{"formula": "fcc Ru", "xc": "DFT-LDA", "density of electronic states g(E) within roughly 0.2 eV on either side of the Fermi level [states/eV per atom]": 1.017, "⟨vF⟩ [10⁵ m/s]": 7.135, "modulus of rigidity (Hill average) [GPa]": 216.4, "VRH Young's modulus [GPa]": 541.5, "elastic stiffness c11 [GPa]": 552.8, "elastic stiffness c12 [GPa]": 267.4, "measured": "Ru (P63/mmc): Young's modulus = 414 GPa (static); Ru (hcp, P63/mmc): shear modulus = 173 GPa (298 K, annealed)"}
{"formula": "PbCd2ZnSe4", "sg": "P3m1", "case": "at 1.5 GPa", "xc": "HSE06@PBE", "computed Eg (direct) [eV]": 1.754}
{"formula": "InGa3Se4", "sg": "No. 156", "xc": "LAK", "remark": "doubtful: it includes the strain energy of another functional's geometry", "E_form [eV/atom]": -0.67}
{"formula": "BiSbTe3", "sg": "No. 160", "case": "-4.5% strain applied along the [11-20] axis", "xc": "PBE+D3(BJ)", "energy difference ΔE with respect to the unstrained lattice [meV/atom]": 11.57, "uniaxial stress σ (positive in tension) [GPa]": -2.487}
{"formula": "simple cubic Bi", "case": "initial space group: Pm-3m", "xc": "SevenNet-l3i5 (machine-learned potential)", "cell volume per atom [Å³ per atom]": 35.2, "measured": "Bi (R-3m): volume = 35.07 Å³/atom (78 K, diffraction)"}
{"formula": "AlGaAs2", "sg": "No. 216", "xc": "PET-OMat-S (machine-learned potential)", "cell volume per atom [Å³ per atom]": 23.7}
{"formula": "MnPtPdNi", "sg": "No. 47", "xc": "PET-OMat-S (machine-learned potential)", "modulus of rigidity (Hill average) [GPa]": 73.78, "VRH Young's modulus [GPa]": 191.0, "Poisson's ratio (Voigt–Reuss–Hill average)": 0.294, "longitudinal acoustic velocity (polycrystalline average) [km s⁻¹]": 4.515, "polycrystalline shear wave velocity [km s⁻¹]": 2.438, "elastic-constant Debye temperature TD [K]": 337.1}
{"formula": "TaSbS5", "sg": "Cmcm", "xc": "GGA-PBE", "cell volume per atom [Å³ per atom]": 35.4}
{"formula": "D019 Ti3Ga", "sg": "No. 194", "case": "+3% [11-20]/[0001] shear strain", "xc": "GGA-PBEsol", "energy difference ΔE with respect to the unstrained lattice [meV/atom]": 2.656, "shearing stress [GPa]": 1.816}
{"formula": "CdZnSi2O6", "sg": "No. 146", "case": "+1% strain applied along the [1-100] axis", "xc": "GGA-PBE", "computed bandgap energy [eV]": 3.04}
{"formula": "WSnSe4", "sg": "P3m1", "xc": "DFT-LDA", "cell volume per atom [Å³ per atom]": 22.2}
{"formula": "linnaeite (Co3S4)", "case": "-1.5% strain applied along the [001] axis", "xc": "MACE-MPA-0 (machine-learned potential)", "energy difference ΔE with respect to the unstrained lattice [meV/atom]": 1.596, "uniaxial stress σ (positive in tension) [GPa]": -2.360}